Computed values

rhombohedral ordered In0.4Al0.6As (R3m)
functional: TASK
theoretical electronic band gap: 2.00 eV

HgPbZn3S3Te2 (Cm), on the lattice of CdHgZn3S3Te2
functional: r2SCANh
theoretical electronic band gap: 1.73 eV

orthorhombic ordered Cd0.6Zn0.4Se0.8Te0.2 (Imm2)
functional: hybrid DFT (HSE06)
theoretical electronic band gap: 1.25 eV

TiPd2Zn (I4/mmm)
functional: r2SCAN-L
theoretical electronic band gap: 0.00 eV

orthorhombic Ga1 Sc1 (Cmcm)
functional: hybrid DFT (HSE06)
theoretical electronic band gap: 0.00 eV

tetragonal Al1 Ga1 Pb1 Te4 (P4/nbm)
functional: DFT (r2SCAN)
theoretical electronic band gap: 0.61 eV

rhombohedral K1 La1 S2 (R-3m), -3% [1-100] uniaxial strain
functional: PBEsol+SOC
theoretical electronic band gap: 2.39 eV
lab value: K1 La1 S2 (R-3m): band gap = 3.82 eV (doped, band edge in photoluminescence excitation)

monoclinic Hf1 Pt1 (P21/m)
functional: LDA (VWN)
theoretical electronic band gap: 0.00 eV

β-cristobalite-type GeO2 (I-42d), under biaxial strain of +3% in the (001) plane, other dimensions fixed
functional: hybrid DFT (HSE06)
theoretical electronic band gap: 5.67 eV
lab value: unstrained GeO2 (rutile, P42/mnm): band gap = 4.68 eV (10 K, optical absorption)

CaSrNF (R3m)
functional: EV93
theoretical electronic band gap: 2.28 eV

cubic Al1 Cu1 Ni1 Ti1 (F-43m), (001) biaxial strain, ε = +0.5%
functional: HSE12s
theoretical electronic band gap: 0.00 eV

hexagonal C1 O1 Sc1 Y1 (P63mc), with the lattice vectors of YAlCO
functional: hybrid DFT (HSE06)
theoretical electronic band gap: 2.52 eV

monoclinic ordered FrTlI1.5Br0.5 (Pm), uniaxial ε_[001] = +2%, ε⊥ = 0
functional: DFT-PBEsol
theoretical electronic band gap: 2.77 eV

monoclinic In1 K2 O4 Y1 (P2/m)
functional: DFT-PBEsol
theoretical electronic band gap: 2.65 eV

orthorhombic O4 P1 Rb2 Tl1 (Imm2)
functional: mBEEF
theoretical electronic band gap: 4.16 eV

tetragonal Sb1 Sr2 (I4/mmm)
functional: hybrid DFT (HSE06)
theoretical electronic band gap: 0.00 eV